Computed values

Calculations on ordered In0.5Al0.25Ga0.25Sb0.75As0.25 (#38) with DFT (LDA) yield a formation energy from the elements of -0.16 eV atom⁻¹.
With DFT (LDA), we obtain for SnGeO2 (P4/nmm) (-1.5% biaxial strain in the (001) plane) an average volume per atom of 14.7 A^3/atom.
Calculations on SiGe (I-4m2) (+2% uniaxial strain along [110]) with DFT-PBEsol yield an average volume per atom of 21.5 A^3/atom.
With rigid-ion Morse (force field), we obtain for Li2 O3 Si1 (#36) an average volume per atom of 10.0 A^3/atom. Measurements on Li2 O3 Si1 (Cmc21) find a volume of 9.83 Å³/atom (298 K, diffraction).
With DFT (LDA), we obtain for Co1 Ni1 Si4 (#166) a formation energy from the elements of -0.58 eV atom⁻¹.
Calculations on As1 I1 Mo1 (#160) (+1% uniaxial strain along [1-100]) with PBE+D3(BJ) yield an average volume per atom of 21.4 A^3/atom.
Calculations on RuCoSi4 (P4/mmm) (at 8 GPa) with DFT-PBE yield an electronic density of states near the Fermi level (within about 0.2 eV) of 0.392 states/eV per atom.
Calculations on ordered Mg0.75Zn0.25O (#215) (-1.5% biaxial strain in the (001) plane, other dimensions held) with DFT-PBE yield a static dielectric constant κ of 6.5.
Calculations on Zr3Si3N8 (Pm) with DFT-PBEsol yield an average volume per atom of 13.3 A^3/atom.
With PET-OMAD-S (machine-learned potential), we obtain for ordered CdS0.75Se0.25 (#215) (+2% uniaxial strain along [110], other dimensions held) an energy relative to the unstrained structure of 2.657 meV per atom and a σ_uniaxial (tensile > 0) of 1.651 GPa.
Calculations on macedonite (PbTiO3) with DFT-PBEsol yield an average volume per atom of 12.6 A^3/atom. Experiment gives it a volume of 12.68 Å³/atom (298 K, diffraction).
With MACE-MPA-0 (machine-learned potential), we obtain for Al5 O8 Zn1 (#216) an average volume per atom of 9.5 A^3/atom.
Calculations on CuAu-I ordered In0.5Ga0.5As (-1.5% biaxial strain in the (001) plane) with vdW-DF-C09 yield an average volume per atom of 25.7 A^3/atom.
With DFT-PBEsol, we obtain for wurtzite AlN (#186) (+1.5% biaxial strain in the (0001) plane, other dimensions held) an energy relative to the unstrained structure of 7.245 meV per atom and a direction-averaged in-plane stress σip (positive for tension) of 7.269 GPa.
With DFT-PBEsol, we obtain for Ca1 Mg2 Sb2 (#164) (+2.4% uniaxial strain along [1-100], other dimensions held) an electron effective mass of 0.29 m0.
Calculations on a sheet of LaYGeI2 with DFT-PBE (remark: doubtful: the gap is so narrow that the bands may be inverted) yield an electron effective mass of 0.21 m0.
With DFT-PBE, we obtain for O5 Ta2 (#59) (+1.5% biaxial strain in the (100) plane) a hole effective mass (harmonic mean over directions) of 2.586 m0, an energy relative to the unstrained structure of 5.981 meV per atom and a direction-averaged in-plane stress σip (positive for tension) of 4.556 GPa.
With DFT-PBEsol, we obtain for wurtzite MgTe (#186) (at 2 GPa) a unit-cell edge length a of 4.484 angstrom, a unit-cell parameter c of 7.284 angstrom, a ρ of 3.977 g/cm^3, an average nearest-neighbor distance ⟨dNN⟩ of 2.740 angstrom, a shortest Mg–neighbor distance in the first coordination shell of 2.740 angstrom and a first-shell Mg bond distance (max.) of 2.745 angstrom. Experiment gives MgTe (wurtzite, P63mc) at ambient pressure a = 4.52, c = 7.33 Å and a density of 3.86 g/cm³ (calculated density).
With optB88-vdW, we obtain for W2SeTe3 (P3m1) (+3.6% biaxial strain in the (0001) plane) (remark: without LO-TO splitting) a highest optical phonon frequency at Γ of 247 cm-1.
Calculations on ordered ZrGeSe0.5S0.5 (#99) with DFT-PBE (remark: doubtful) yield an electronic density of states near the Fermi level (within about 0.2 eV) of 0.144 states/eV per atom.
With DFT-PBE, we obtain for ordered BaHf0.5Zr0.5As2 (#99) (remark: doubtful: it includes the strain energy of another functional's geometry) a formation energy from the elements of -1.06 eV atom⁻¹.
With GLLB-SC, we obtain for TiO2-II (Pbcn) a hole effective mass (harmonic mean over directions) of 1.281 m0. Experimentally, TiO2 (anatase, I41/amd) has a hole mass of 0.8 m_e (298 K).
With DFT-PBE, we obtain for Li2ZrWO6 (R3) (-3% biaxial strain in the (0001) plane) a calculated smallest direct gap of 3.209 eV.
With Tersoff (force field), we obtain for ordered Si0.625Ge0.375 (#215) (at 0.5 GPa) (remark: without LO-TO splitting) a highest optical phonon frequency at Γ of 501 cm-1.